Compound & Symmetry & Theory & Average volume per atom [Å3/atom] & expt. \\
\hline
Nb2Cu intermetallic & Fmmm & r²SCAN & 16 & - \\
PtBe intermetallic & Pm-3m & r²SCAN & 11 & - \\
MnGa3 intermetallic & P42/mnm & r²SCAN & 17 & - \\
La3Te4 & I-43d & r²SCAN & 33 & volume = 31.79 Å³/atom (diffraction) \\
spinel CdCr2S4 & Fd-3m & r²SCAN & 19 & volume = 19.05 Å³/atom (diffraction) \\
C5N6 & P3221 & r2SCAN+rVV10 & 14 & volume = 14.31 Å³/atom (150 K, diffraction) \\
Cu3STaTe3 & R3m & HSEsol & 25 & - \\
Ca2La2MgO12Ti3 & P1 & r²SCAN & 12 & - \\
FeAl intermetallic & P4/mmm & r²SCAN & 13 & FeAl (Pm-3m): volume = 12.32 Å³/atom (diffraction) \\
HgGaSbTe & R3m & r²SCAN & 32 & - \\
PdAu2 intermetallic & C2/m & r²SCAN & 17 & - \\
NaAuTe & P63/mmc & r2SCAN+rVV10 & 26 & volume = 25.54 Å³/atom (diffraction) \\
SiTe2 & C2/c & r2SCAN+rVV10 & 33 & - \\
Nb2PtTe6 (niobium platinum telluride) & C2/m & r2SCAN+D4 & 28 & - \\
Ca6AuGa intermetallic & P21/m & r²SCAN & 33 & - \\
Ni5SnAs2 (nickel tin arsenide) & Immm & r²SCAN & 13 & - \\
Mg5Ga2 intermetallic & Ibam & r²SCAN & 20 & volume = 20.68 Å³/atom (diffraction) \\
BaNiS2 (barium nickel sulfide) & P4/nmm & optB86b-vdW & 21 & volume = 21.82 Å³/atom (diffraction) \\
Ruddlesden–Popper Ba3O7Zr2 & - & r2SCAN+rVV10 & 16 & - \\
Cr2Mn3Ga intermetallic & P-3m1 & r²SCAN & 14 & - \\
Re2N (rhenium nitride) & P63/mmc & r²SCAN & 11 & - \\
Sc12Co5Al & Immm & GGA-PBEsol & 18 & - \\
AsMgPSi & I212121 & r²SCAN & 22 & - \\
CaPtP (calcium platinum phosphide) & Pmc21 & r2SCAN+rVV10 & 20 & - \\